compound, symmetry, theory, result, experiment
Ba2LaIn2Bi4, C2/m, r2SCAN+rVV10, energy of formation -0.81 eV per atom, -
La₆RuIrPt₂, "R3, rhombohedral", r²SCAN, volume 30.7 Å³ per atom, -
Tb(SO4)(OH), P21/c, r²SCAN, volume 11.1 Å³ per atom, "volume 11.14 Å³/atom (100 K, diffraction)"
alpha-oxalic acid, -, r2SCAN+rVV10, energy above hull 95 meV/atom; cohesive energy 5.02 eV/atom; density 2.08 g/cm³, -
C₁₁H₁₉NO, "P-1, triclinic", r2SCAN+rVV10 shifted to the HSE06 gap, onset of direct absorption at 1 per μm 4.09 eV; calculated onset above band gap 0.10 eV; onset of direct absorption at 10 per μm 4.13 eV; direct absorption at 589 nm 0.00 per μm; efficiency of an ideal solar cell 0.5 μm thick by direct absorption 0.0 %, -
La3Au2Zn, Cmmm, r²SCAN, width of hyperbolic range 0.00 eV; mean interband ε2 from 800 to 2500 nm 33, -
YbCN₂, "Pnma, orthorhombic", r²SCAN, electron mass (along c) 0.54 m_e; electron mass (along b) 0.57 m_e; electron mass (along a) 1.1 m_e, -
K2Eu2BiSb, P4mm, r2SCAN+rVV10 shifted to the HSE06 gap, calculated onset above band gap 0.05 eV; onset of direct absorption at 10 per μm 1.69 eV; direct absorption at 589 nm 8.9 per μm; efficiency of an ideal solar cell 0.5 μm thick by direct absorption 31.2 %, -
Rb₃Na₃ZnF₈, "R-3m, rhombohedral", r²SCAN, quadrupole coupling size (Na) 2.71 MHz; highest NQR line (Na) 1.36 MHz; field gradient Vzz (Zn) 1.65 ×10²¹ V/m²; field gradient's asymmetry (Zn) 0.00; quadrupole coupling size (Zn) 4.88 MHz; highest NQR line (Zn) 1.46 MHz, -
Mo₈Cr, "I4/mmm, tetragonal", r²SCAN, net moment 0.00 μB per atom, -
BaLaAlS₄, "P2₁/m, monoclinic", r2SCAN+rVV10, energy of formation -2.14 eV per atom, -
KNaMoO₄, "P2₁/m, monoclinic", HSE, calculated band gap 6.02 eV, -
Cs₃RbCl₄, "Cmmm, orthorhombic", r2SCAN+rVV10, energy of formation -2.29 eV per atom, -
AgScI4, P2/m, r2SCAN+rVV10 shifted to the HSE06 gap, refractive index at 589 nm (at 14° from a) 2.40; refractive index at 589 nm (along b) 2.49; refractive index at 589 nm (at 13° from c) 2.61, -
Pb₄GeS₅, "I4, tetragonal", r2SCAN+rVV10, calculated least direct gap with spin-orbit coupling 0.36 eV, -
FePa(PO4)2, P-1, r2SCAN+U, mean Bader basin volume (Fe) 10.0 Å³; mean Bader basin volume (Pa) 17.1 Å³; mean Bader basin volume (P) 2.7 Å³; mean Bader basin volume (O) 14.6 Å³, -
Li₆H₅F, "C2/m, monoclinic", r²SCAN, hole mass (at 15° from [10−1]) 0.76 m_e; hole mass (across that direction) 0.90 m_e, -
Ba₄Ta₂WO₁₂, "R3m, rhombohedral", HSE, calculated least direct gap 4.35 eV; calculated band gap with spin-orbit coupling 4.26 eV; calculated least direct gap with spin-orbit coupling 4.26 eV, -
Ag3InCl7, Cm, r2SCAN+rVV10, energy of formation -0.89 eV per atom, -
Na₂Th(PO₄)₂, "C2/c, monoclinic", r²SCAN, hole mass (at 3° from [101]) 5.3 m_e; hole mass (along b) 6.7 m_e; hole mass (at 13° from [10−1]) 19 m_e, -
LaIrPtP₂, "P4/nmm, tetragonal", r²SCAN, states at the Fermi level 0.36 per eV per atom, -
Cs₃Bi₇Se₁₂, "Cm, monoclinic", r2SCAN+rVV10 shifted to the HSE06 gap, refractive index at 589 nm (at 26° from c) 3.76; refractive index at 589 nm (along b) 4.55; refractive index at 589 nm (at 44° from a) 4.85, -
Sc₆Pd₅Ag, "Immm, orthorhombic", r²SCAN, mean Bader basin volume (Sc) 11.1 Å³; mean Bader basin volume (Pd) 25.5 Å³; mean Bader basin volume (Ag) 24.4 Å³, -
CaCu₆O₈, "Fm-3m, cubic", r²SCAN, plasma frequency 1.47 eV; rms Fermi velocity 2.64 ×10⁵ m/s; resistivity times mean free path 66.8 ×10⁻¹⁶ Ω m²; spin polarisation of current 95 %, -